formula	symmetry	case	theory	remark	result	experiment
BaSr₃Bi₂O (barium strontium bismuth oxide)	No. 107	-	r2SCAN and r2SCAN+rVV10	signs depend on the cell's orientation	ions' part of the Pockels coefficient (r13) -2.12 pm/V; ions' part of the Pockels coefficient (r33) 1.47 pm/V; ions' part of the Pockels coefficient (r51) -1.29 pm/V	-
β-manganese pyrovanadate	-	-	r2SCAN+U	-	percent change of axes for 1 percent of volume (a) 0.65; percent change of axes for 1 percent of volume (b) 0.33; percent change of axes for 1 percent of volume (c) 0.12	-
VS3O9	Cc	-	r2SCAN+U	-	isochoric specific heat at 298 K 0.734 J/(g K)	-
iron diselenide (FeSe₂)	No. 205	absolute temperature 600 K	r2SCAN	-	frequency below which heat is carried in 100 nm grains (50%) 126 cm-1; frequency below which heat is carried in 100 nm grains (90%) 210 cm-1	-
WFeO₄Cl	No. 129	-	HSE06	-	electronic permittivity 3.89; refractive index 1.97; birefringence 0.008; reflectance below the gap 0.107; electronic polarisability 13.4 Å³ per formula unit	-
LiNbO3-type FeScO3	R3c	at 600 K	r2SCAN+U	-	lattice thermal conductivity (a) 5.9 W/(m K); lattice thermal conductivity (b) 5.9 W/(m K); lattice thermal conductivity (c) 5.7 W/(m K)	-
K₄MnBr₆ (potassium manganese bromide)	No. 167	-	r2SCAN+U+rVV10 and HSE06	-	strongest infrared line 144 cm-1; strongest infrared line's intensity 267 km/mol; total infrared intensity 997 km/mol; highest polar longitudinal frequency 193 cm-1	-
Li8Pb3	R-3m	-	HSE06 with spin–orbit coupling	-	undoped conductivity over relaxation time (300 K) 310 ×10¹⁸ per Ω m s; undoped conductivity over relaxation time (600 K) 310 ×10¹⁸ per Ω m s; undoped conductivity over relaxation time (900 K) 310 ×10¹⁸ per Ω m s	-
tetragonal scheelite BVO	-	-	r2SCAN	-	static dielectric constant 74.6	BiVO4 (C2/c): static permittivity 68 (polycrystal, microwave measurement at 5 GHz)
BaFe₂P₄O₁₄	No. 15	absolute temperature 600 K	r2SCAN+U	-	lattice thermal conductivity 1.1 W/(m K); isotopically pure lattice thermal conductivity 1.1 W/(m K); lattice thermal conductivity in 100 nm grains 1.1 W/(m K); lattice thermal diffusivity 0.40 mm²/s; isochoric heat capacity 2.84 MJ/(m³ K); heat capacity weighted anharmonic linewidth percent of frequency 5.5	-
In2Te5	I4/m	-	HSE06 with spin–orbit coupling	-	undoped conductivity over relaxation time (900 K) 0.0027 ×10¹⁸ per Ω m s	-
Sc₂V₃O₈ (scandium vanadium oxide)	No. 2	-	r2SCAN+U	-	rms displacement along one axis at 0 K (Sc) 0.040 Å; rms displacement along one axis at 0 K (V) 0.037 Å; rms displacement along one axis at 0 K (O) 0.053 Å	-